Computed values

ordered Sb0.5As1.5Ga0.5Al0.5 (C2221, orthorhombic) by HSE06 → V/N 25.1 Å^3/atom
BaRhSiO6 (P312, trigonal) by HSE06 → V/N 13.6 Å^3/atom
Zr2TaRh (Cmmm) by HSEsol → V/N 18.4 Å^3/atom
AgAu2PSe4 (I222, orthorhombic), under 1.5 GPa pressure by HSE06 → V/N 24.5 Å^3/atom
RbHS (Cmcm), at 6 GPa by r²SCAN+D3(BJ)-ATM → V/N 19.1 Å^3/atom
HfMo3CN3 (Amm2, orthorhombic) by PBEsol → V/N 10.4 Å^3/atom
ordered Mg0.75Zn0.25O (P-6m2, hexagonal), biaxially strained by -0.75% in the (0001) plane by PET-OMat-S (machine-learned potential) → V/N 11.4 Å^3/atom
WAlO4 (C2/m, monoclinic), biaxially strained by +1% in the (010) plane by HSE06 → V/N 10.0 Å^3/atom [measured: unstrained WAlO4 (C2/m): volume 9.78 Å³/atom (diffraction)]